{"compound": "LiAlO2 (001) surface", "space_group": "#92", "system": "7.8 Å thick film", "method": "HSE", "electron affinity [eV]": 2.08}
{"compound": "Zr2NiPdSn2", "space_group": "#115", "method": "GGA-PBE", "volume [Å³/atom]": 20.6}
{"compound": "chalcopyrite BeGeAs2", "method": "GGA-PBE", "elastic constant C44 [GPa]": 62.58, "Poisson's ratio (Hill average)": 0.201, "longitudinal speed of sound in a polycrystal [km/s]": 5.413, "transverse speed of sound in a polycrystal [km/s]": 3.310, "elastic Debye temperature [K]": 398.7}
{"compound": "orthorhombic GeS", "space_group": "#62", "system": "sheet, 1 ML", "method": "r2SCAN+rVV10", "electron affinity [eV]": 3.28, "lab value": "GeS (Pnma): electron affinity = 4.11 eV (photoemission ionisation energy minus band gap)"}
{"compound": "MoO2", "system": "sheet", "method": "r²SCAN", "electron affinity [eV]": 5.84}
{"compound": "HfZrO4 (010) surface", "space_group": "#11", "system": "7.1 Å thick film", "method": "GGA-PBE", "electron affinity [eV]": 2.26}
{"compound": "wurtzite MgSe", "space_group": "#186", "method": "r²SCAN", "calculated smallest direct gap [eV]": 3.348, "lab value": "MgSe (zincblende, F-43m): band gap = 4.0 eV"}
{"compound": "Ca2TiSnO6", "space_group": "#123", "method": "rigid-ion Morse (force field)", "bulk modulus [GPa]": 168}
{"compound": "In3GaSe3S", "space_group": "#156", "method": "PBE+D3", "calculated widest gap near the Fermi level [eV]": 0.477, "calculated gap between filled and empty levels [eV]": 0.477}
{"compound": "SiGe (100) surface", "space_group": "#53", "system": "hydrogen-terminated film, 7.9 Å thick", "method": "DFT-LDA", "calculated smallest direct gap [eV]": 1.064}
{"compound": "SiGe3N4O2", "space_group": "P1", "method": "PBE+D3", "calculated band gap [eV]": 3.06}
{"compound": "Heusler MnAu2Al", "system": "neutral Au vacancy defect, pure-element reservoirs, 32-atom supercell", "method": "GGA-PBEsol", "remark": "doubtful: it includes the strain energy of another functional's geometry", "formation energy [eV]": 1.58}
{"compound": "BiBr3", "space_group": "#12", "method": "PBE0", "calculated band gap [eV]": 4.05}
{"compound": "Pt2InAs", "space_group": "Pmn21", "system": "(100) surface, 7.4 Å film", "method": "GGA-PBEsol", "calculated band gap [eV]": 0.00}
{"compound": "ScGeBiTe4", "space_group": "#160", "system": "sheet, 1 ML", "method": "rev-vdW-DF2", "cleavage energy [J/m2]": 0.38}
{"compound": "Hf2Zr2Nb2C3N3", "space_group": "#6", "method": "PET-OMat-S (machine-learned potential)", "bulk modulus [GPa]": 248}